formula, symmetry, system, method, remark, result, measured
MgB2GeO6, R-3, +3% shear strain between [1-100] and [0001], LDA, -, electron effective mass 1.24 m0, -
Ag2AlGaSSe3, P1, -, r2SCAN, -, θ_D^el 218.5 K, -
Pt2Co3Si5, C2/m, -, PBEsol, -, theoretical electronic band gap 0.00 eV, -
zircon gadolinium vanadate, -, -, HSE06, -, max. atomic spin moment m_s 6.843 μB, -
H8NC3Cl, P21/c, +1.2% strain applied along the [010] axis, HSE06, -, theoretical electronic band gap 6.97 eV, -
PtMo3B4, Pmmm, "under uniaxial strain of +1.5% in the [100] direction, other dimensions fixed", optB88-vdW, -, "near-Fermi-level density of states (DOS, window half-width ≈ 0.2 eV) 0.498 states/eV per atom", -
Ni4Ti3, I4/mmm, -, EAM (force field), doubtful: it relaxed to a cell whose proportions differ from the given one's by over 8%, mean atomic volume 13.8 Å^3/atom, "Ni4Ti3 (R-3): volume 13.03 Å³/atom (293 K, diffraction)"
ordered CdS0.25Se0.25Te0.5, C2/m, -, r2SCAN, -, theoretical density 6.791 g/cc; avg. NN distance r_NN 2.850 Å; cell parameter a 13.79 Å; cell length b 4.115 Å; lattice parameter c 7.140 Å; angle β between the conventional lattice vectors a and c 99.97 deg, -
TaMo3Pt2Co2, Fmm2, -, PBEsol, -, mean atomic volume 14.0 Å^3/atom, -
Bi3Ga3Au4, P3m1, -, LDA, -, "near-Fermi-level density of states (DOS, window half-width ≈ 0.2 eV) 0.417 states/eV per atom", -
Ti2Ga, Cmcm, -, optB86b-vdW, "doubtful: the average over energy may be far from the value at the Fermi level itself, and can even change the other way", "near-Fermi-level density of states (DOS, window half-width ≈ 0.2 eV) 1.039 states/eV per atom", -
weberite-type CrNiNa2F7, -, -, r2SCAN, -, cell parameter a 7.140 Å; cell length b 10.20 Å; lattice parameter c 7.380 Å; theoretical density 3.580 g/cc; avg. NN distance r_NN 1.994 Å; minimum distance from Cr to its nearest neighbors 1.909 Å, "a = 7.183, b = 10.224, c = 7.414 Å (diffraction, on the paper's own axes)"
Zn2MnMgN, P4/mmm, lattice fixed to that of MgMnNi2N, LDA+SOC, -, total magnetic moment per atom 0.24 Bohr magnetons per atom, -
KSeO4, P-1, +0.75% strain applied along the [100] axis, vdW-DF2, -, electron effective mass 1.16 m0, -
ordered Hf0.5Ti2.5Ga2, P4/m, lattice fixed to that of HfTi5Si4, PBEsol, -, "near-Fermi-level density of states (DOS, window half-width ≈ 0.2 eV) 1.193 states/eV per atom", -
MgZrTe2, P63/mmc, -, optB88-vdW, -, E_f -0.84 eV per atom, -
MnIr2In4, R-3m, -, r2SCAN, not the ground state; without LO-TO splitting, top zone-centre optical mode 199 cm⁻¹, -
AlPdMg2, P4/mmm, -, LAK, -, mean atomic volume 17.2 Å^3/atom, -
Ni7Mn, Fm-3m, P = 4 GPa, HSEsol, -, total magnetic moment per atom 1.15 Bohr magnetons per atom, -
C4H6N4O3S2, P-1, -1% equibiaxial strain in (100), r2SCAN+D3(BJ), doubtful, hole effective mass (harmonic mean over directions) 5.950 m0, -
Sr2Mg2SiGa, P21/m, -, PBEsol, -, E_f -0.38 eV per atom, -
Ge6Se5Te, C2/m, -1% biaxial strain in the (010) plane, MACE-MPA-0 (machine-learned potential), -, E_strain 0.850 meV atom⁻¹; average in-plane stress (tensile positive) -0.587 GPa, -
AuCl3, P21/c, +1% biaxial strain in the (001) plane, DD-PBE0, -, theoretical electronic band gap 3.38 eV, -
ordered NaSbSe0.5S1.5, R-3m, -, PBEsol, -, electron effective mass 0.21 m0, -
Ag4Lu, I4/m, -, PBEsol, -, incompressibility 107 GPa, -
Gd3S2F4, I4/mmm, -3% uniaxial strain along [001], PET-OMat-S (machine-learned potential), -, mean atomic volume 16.7 Å^3/atom, -
SnCdCu2SeTe3, P1, -, r2SCAN, -, mean atomic volume 28.8 Å^3/atom, -
ordered Ba0.5Sr0.5Sc2O4, P-31m, -, rigid-ion Morse (force field), without LO-TO splitting, top zone-centre optical mode 920 cm⁻¹, -
NbW2Ge2, P4/mbm, -, r2SCAN, -, mean atomic volume 15.8 Å^3/atom, -
chromium selenide bromide, C2/m, lattice fixed to that of CrTeBr, r2SCAN+rVV10, -, electron effective mass 0.60 m0, -
In2PAs, P-4m2, -, PBEsol+D3(BJ), -, frequency of the lowest Γ-point optical mode (negative values denote imaginary frequencies) 52.45 cm⁻¹, -
Sr4OSe3, P4/mmm, -, PBEsol, -, hole effective mass (harmonic mean over directions) 0.452 m0, -